1. Ru-Pt-Al compound Ru2PtAl3 (space group P4/mmm), P = 20 GPa: HSE12 density of states within about 0.2 eV of the Fermi level 0.163 states/eV per atom
2. As2Te5 (space group C2/m), +2% biaxial strain in the (100) plane: LDA density of states within about 0.2 eV of the Fermi level 0.162 states/eV per atom
3. Cd3MnS2Se2 (space group R-3m): N12 (remark: doubtful) density of states within about 0.2 eV of the Fermi level 0.203 states/eV per atom
4. Zr-Ta-Nb compound ZrTa6Nb2 (space group P-3m1): HSE06 density of states within about 0.2 eV of the Fermi level 1.073 states/eV per atom
5. Heusler NbCo2Al: HSE06 density of states within about 0.2 eV of the Fermi level 0.167 states/eV per atom, spin polarisation near the Fermi level 61.44 %, largest spin moment on one atom 1.355 μB; vs expt.: ordered moment = 0.67 μB (for Co)
6. A15 Mo3Pt (space group Pm-3n), at 20 GPa: AM05 density of states within about 0.2 eV of the Fermi level 0.908 states/eV per atom
7. barium silver fluoride BaAgF6 (space group C2/m): PBEsol density of states within about 0.2 eV of the Fermi level 0.467 states/eV per atom
8. barium vanadium oxide Ba2VO4 (space group I4/mmm): PBEsol+SOC density of states within about 0.2 eV of the Fermi level 0.388 states/eV per atom, largest spin moment on one atom 0.706 μB, largest orbital moment on one atom, in size 0.028 μB
9. Y4SeO2 (space group R-3m), +1% (11-20) biaxial strain: HSE06 density of states within about 0.2 eV of the Fermi level 0.318 states/eV per atom, energy relative to the unstrained cell 2.205 meV/atom, mean in-plane stress, positive in tension 1.769 GPa
10. ZrTi2C3 (space group Immm), +1.2% shear strain between [100] and [001]: LDA density of states within about 0.2 eV of the Fermi level 0.155 states/eV per atom
11. Ba-Ir compound BaIr (space group R-3m): BLYP density of states within about 0.2 eV of the Fermi level 1.429 states/eV per atom, mean Fermi velocity 2.606 10⁵ m/s
12. Hf-Mn compound Hf4Mn (space group Ibam), -0.5% (001) biaxial strain: PBEsol density of states within about 0.2 eV of the Fermi level 1.157 states/eV per atom, spin polarisation near the Fermi level -7.44 %, largest spin moment on one atom 0.595 μB, energy relative to the unstrained cell 0.514 meV/atom, mean in-plane stress, positive in tension -0.814 GPa
13. vanadium tungsten nitride VW3N5 (space group Cm), with the lattice vectors of Nb3VN5: r²SCAN density of states within about 0.2 eV of the Fermi level 0.323 states/eV per atom, spin polarisation near the Fermi level 43.74 %, largest spin moment on one atom 1.794 μB
14. gallium telluride Ga3Te4 (space group C2/m): r²SCAN density of states within about 0.2 eV of the Fermi level 0.206 states/eV per atom
15. hcp Fe, uniaxially strained by +2% along [1-100]: PBEsol density of states within about 0.2 eV of the Fermi level 1.183 states/eV per atom, mean Fermi velocity 3.658 10⁵ m/s, energy relative to the unstrained cell 6.318 meV/atom, uniaxial stress, positive in tension 9.993 GPa
16. Mo-Ag-Co compound Mo2Ag3Co3 (space group Amm2), uniaxially strained by +1.5% along [010]: r²SCAN density of states within about 0.2 eV of the Fermi level 0.620 states/eV per atom, spin polarisation near the Fermi level 25.82 %, largest spin moment on one atom 1.597 μB
17. VPt2S4Te2 (space group C2/m): rev-vdW-DF2 density of states within about 0.2 eV of the Fermi level 0.443 states/eV per atom, largest spin moment on one atom 1.289 μB
18. In2GaTe2S (space group P4mm), P = 2 GPa: r2SCAN+D3(BJ) density of states within about 0.2 eV of the Fermi level 0.363 states/eV per atom
19. HfSnSe2Te2 (space group Cm): LDA density of states within about 0.2 eV of the Fermi level 0.267 states/eV per atom
20. TaTiAlMo5 (space group I4mm): LDA density of states within about 0.2 eV of the Fermi level 0.894 states/eV per atom
21. Co2PdGeSi2 (space group P4/mmm), P = 12 GPa: r²SCAN density of states within about 0.2 eV of the Fermi level 0.356 states/eV per atom, spin polarisation near the Fermi level -12.19 %, largest spin moment on one atom 0.708 μB
22. Nb-Au compound NbAu (space group P4/mmm), +2% (001) biaxial strain: PBEsol density of states within about 0.2 eV of the Fermi level 0.782 states/eV per atom, mean Fermi velocity 5.422 10⁵ m/s, energy relative to the unstrained cell 5.087 meV/atom, mean in-plane stress, positive in tension 2.869 GPa
23. Ti-Nb-Co compound Ti3NbCo4 (space group R-3m): BEEF-vdW density of states within about 0.2 eV of the Fermi level 0.989 states/eV per atom, spin polarisation near the Fermi level 10.01 %, largest spin moment on one atom 0.707 μB
24. Mn-Fe-Pd compound Mn4FePd3 (space group Pmmm): PBEsol density of states within about 0.2 eV of the Fermi level 0.693 states/eV per atom, spin polarisation near the Fermi level 34.01 %, largest spin moment on one atom 3.818 μB